AgC5O3NH4S (space group #5) was studied in r2SCAN+rVV10, where its modulus of rigidity equals 8.2 GPa, its Young's modulus equals 22.5 GPa, its ν equals 0.38, its crystal density equals 2.82 g/cc, its K equals 23.8 GPa and its universal anisotropy equals 7.1.

Within r2SCAN+rVV10, C7H14Br2O3 (space group #31) is found to have a modulus of rigidity of 4.6 GPa, a Young's modulus of 11.9 GPa, a ν of 0.30, a crystal density of 1.92 g/cc, a K of 9.9 GPa and a universal anisotropy of 1.5.

ordered Cd0.5Zn0.5O (space group #36) was studied in r2SCAN, where its modulus of rigidity equals 34.5 GPa, its Young's modulus equals 95.5 GPa, its ν equals 0.38, its crystal density equals 6.75 g/cc, its K equals 132 GPa and its universal anisotropy equals 2.0.

CoNiY2O6 (space group #148) was studied in r2SCAN+U, where its modulus of rigidity equals 53.7 GPa, its Young's modulus equals 147 GPa, its ν equals 0.37, its crystal density equals 6.13 g/cc, its K equals 180 GPa and its universal anisotropy equals 3.0.

Within r2SCAN+rVV10, epsilon-GaTe is found to have a modulus of rigidity of 17.0 GPa, a Young's modulus of 42.0 GPa, a ν of 0.23, a crystal density of 5.40 g/cc, a K of 22.3 GPa and a universal anisotropy of 2.2. Measurements on GaTe (C2/m) find a bulk modulus of 36.1 GPa (high-pressure diffraction). Measurements on GaTe (monoclinic, C2/m) find a density of 5.44 g/cm³.

Within r2SCAN, Ti2MnPt2CuAl2 (space group P-4m2) is found to have a modulus of rigidity of 49.4 GPa, a Young's modulus of 134 GPa, a ν of 0.36, a crystal density of 9.44 g/cc, a K of 160 GPa and a universal anisotropy of 3.2.

Within r2SCAN, ordered CaSe0.5S0.5 (space group #129) is found to have a modulus of rigidity of 39.3 GPa, a Young's modulus of 95.5 GPa, a ν of 0.22, a crystal density of 3.22 g/cc, a K of 56.0 GPa and a universal anisotropy of 0.26.

Within r2SCAN, La14InSn (space group P4/mmm) is found to have a modulus of rigidity of 20.2 GPa, a Young's modulus of 49.3 GPa, a ν of 0.22, a crystal density of 6.46 g/cc, a K of 29.1 GPa and a universal anisotropy of 0.74.